Calculated properties

When Ca6SeTeS4 in C2 is calculated with HSE06, the calculated energy band gap is 2.9 eV.
We ran HSE06 on NbRu7 in Cmm2 and found that its calculated energy band gap is 0.0 eV.
We ran LDA on ordered Ga2Te1.5Se1.5 in P1 and found that its calculated energy band gap is 1.0 eV.
When aluminum niobate in F-43m is calculated with PBEsol, the calculated energy band gap is 5.0 eV.
When ordered Sn0.5Ge0.5 in C2/m (pressurized to 6 GPa) is calculated with r²SCAN+rVV10, the calculated energy band gap is 0.2 eV.
We ran HISS on ordered Cd0.25Hg0.75Te in R3m (pressurized to 0.5 GPa) and found that its calculated energy band gap is 0.6 eV.
We ran B3PW91 on CrGaNb2O8 in C2/m and found that its calculated energy band gap is 4.6 eV.
When AgYTe2 in R3m is calculated with rVV10, the calculated energy band gap is 0.5 eV.
We ran DD-r²SCANH on CsPb2F5 in I4/mmm (uniaxially strained by +1.6% along [100]) and found that its calculated energy band gap is 6.4 eV.
When C15 NbCo2 (uniaxially strained by +3% along [111]) is calculated with HSE12s, the calculated energy band gap is 0.0 eV. As measured, unstrained NbCo2 (MgCu2 type, Fd-3m) has a band gap of 0 eV (a metal, no gap).
When Pd2Zn3 in P-3m1 is calculated with HSE06, the calculated energy band gap is 0.0 eV.
When barium selenide in R3m (cell parameters taken from BaTe) is calculated with HSE06, the calculated energy band gap is 2.9 eV. Measurements on unstrained BaSe (Fm-3m) find a band gap of 3.6 eV.
When YNb2B6 in P6/mmm is calculated with HSE06, the calculated energy band gap is 0.0 eV.
We ran HSE06 on Ti3VC2As2 in P3m1 (cell parameters taken from Ti3VC2Sb2) and found that its calculated energy band gap is 0.0 eV.
When ordered Ge0.25Si0.75 in P-4m2 ((001)-plane biaxial strain: +1.5%, cell clamped out of plane) is calculated with PBEsol, the calculated energy band gap is 0.3 eV.
We ran HSE06 on Nb2CN in Imm2 and found that its calculated energy band gap is 0.0 eV.